{"formula": "ordered ZnS₀.₅Te₀.₅", "sg": "P3m1", "xc": "DFT-PBEsol", "remark": "without LO-TO splitting", "highest zone-center phonon [cm⁻¹]": 298}
{"formula": "Ru₂TaTi", "sg": "P4/mmm", "case": "pressure: 8 GPa", "xc": "DFT-PBEsol", "remark": "without LO-TO splitting", "highest zone-center phonon [cm⁻¹]": 288}
{"formula": "Co₈W₃Ti", "sg": "P-4m2", "xc": "PET-OMat-S (machine-learned potential)", "remark": "without LO-TO splitting", "highest zone-center phonon [cm⁻¹]": 390}
{"formula": "Gd₂O₃ (gadolinia)", "sg": "P-3m1", "case": "keeping the Y₂O₃ lattice", "xc": "DFT-PBEsol", "remark": "without LO-TO splitting", "highest zone-center phonon [cm⁻¹]": 508, "observed": "unstrained Gd2O3 (Ia-3): highest zone-centre phonon 569 cm⁻¹ (powder, Raman)"}
{"formula": "ordered Mg₀.₅Zn₀.₅O", "sg": "Pmc2₁", "case": "under uniaxial strain of +3% in the [100] direction, other dimensions fixed", "xc": "rigid-ion Morse (force field)", "remark": "without LO-TO splitting", "highest zone-center phonon [cm⁻¹]": 615}
{"formula": "Al₂GaN₃", "sg": "P6₃mc", "xc": "DFT-PBEsol", "remark": "without LO-TO splitting", "highest zone-center phonon [cm⁻¹]": 837}
{"formula": "NiRuSi₂", "sg": "Pmn2₁", "xc": "MACE-MPA-0 (machine-learned potential)", "remark": "without LO-TO splitting", "highest zone-center phonon [cm⁻¹]": 424}
{"formula": "RuNi", "sg": "P4/mmm", "xc": "MACE-MPA-0 (machine-learned potential)", "remark": "without LO-TO splitting", "highest zone-center phonon [cm⁻¹]": 169}
{"formula": "Y₄Sb₂S₃", "sg": "P-43m", "xc": "PET-OMat-S+D3(BJ) (machine-learned potential)", "remark": "without LO-TO splitting", "highest zone-center phonon [cm⁻¹]": 264}
{"formula": "ReO₃ (rhenium trioxide)", "sg": "P6₃22", "case": "-1.5% biaxial strain parallel to (0001)", "xc": "MACE-MPA-0 (machine-learned potential)", "remark": "without LO-TO splitting", "highest zone-center phonon [cm⁻¹]": 822}
{"formula": "La2TiInO6", "sg": "P4/mmm", "xc": "MACE-MPA-0 (machine-learned potential)", "remark": "without LO-TO splitting", "highest zone-center phonon [cm⁻¹]": 780}
{"formula": "PdPtV₆", "sg": "Pm-3", "xc": "MACE-MPA-0 (machine-learned potential)", "remark": "without LO-TO splitting", "highest zone-center phonon [cm⁻¹]": 203}
{"formula": "ZrBrCl", "sg": "P4/nmm", "xc": "PET-OMat-S (machine-learned potential)", "remark": "without LO-TO splitting", "highest zone-center phonon [cm⁻¹]": 224}
{"formula": "tetragonal platinum monosulfide", "xc": "DFT-PBE", "remark": "without LO-TO splitting", "highest zone-center phonon [cm⁻¹]": 455}
{"formula": "HfTi2MoN4", "sg": "P4/mmm", "xc": "MACE-MPA-0 (machine-learned potential)", "remark": "without LO-TO splitting", "highest zone-center phonon [cm⁻¹]": 527}
{"formula": "ordered Sn₀.₂₅Si₀.₇₅", "sg": "P3m1", "case": "keeping the GeSi₃ lattice", "xc": "DFT-PBE", "remark": "without LO-TO splitting", "highest zone-center phonon [cm⁻¹]": 519}